Simulation summary

Q: What does r2SCAN give for BaGa2O4 (P6322)?
A: The theoretical density is 5.08 g cm⁻³, the energy above the convex hull of competing phases is 29 meV per atom and the E_coh is 5.15 eV atom⁻¹.

Task: estimate the r2SCAN result for Pd4CdTb8Ba3O20 (P4/n) (remark: 4f moments left out).
Answer: magnetic moment 0.00 μ_B/atom

Task: estimate the r²SCAN+rVV10 result for Sc2CdS4 (Fd-3m).
Answer: formation energy per atom -1.83 eV atom⁻¹

When PtK2S2 (Immm) is measured, the volume is 23.82 Å³/atom (diffraction).
Task: estimate the r2SCAN result for PtK2S2 (Immm).
Answer: volume 24.2 Å3/atom

Q: What does r²SCAN+rVV10 give for the (001) surface plane of rhodium tribromide (RhBr3) (C2/m)?
A: The ionization energy is 6.34 eV.

Task: estimate the PBEsol result for VNaN2 (I-42d).
Answer: magnetic moment 0.00 μ_B/atom

Q: What does r2SCAN give for HgAu2Th (Pmmn)?
A: The theoretical density is 15.22 g cm⁻³, the energy above the convex hull of competing phases is -17 meV per atom, the E_coh is 3.91 eV atom⁻¹ and the Fermi-level density of states is 0.46 per eV per atom.

Q: What does r²SCAN+U give for silver bichromate (Ag2Cr2O7) (P-1)?
A: The magnetic moment is 0.00 μ_B/atom.

Task: estimate the VASP (mBJ) result for Al2AsP with a thickness of 1 µm and a doping concentration of 1 × 10¹⁵ cm⁻³.
Answer: BV 63.7 V and E_th for electron-initiated impact ionization 3.76 eV

Task: estimate the r2SCAN result for MgSrBaGe2 (Amm2).
Answer: volume 29.0 Å3/atom

Task: estimate the PBE result for the TaMo (B2) system at a degree of Mo richness of 0.15.
Answer: average surface energy per unit area 2.67 J/m2, work function spread 490 meV and average surface stress f 1.49 N/m

Q: What does VASP (rev-vdW-DF2) give for SiO2 in the SSZ-35 (STF) framework at 1 bar and 320 K (Cl2 alone)?
A: The −ΔH_ads is 32.3 kJ mol⁻¹ and the migration barrier through the crystal is 2.74 RT.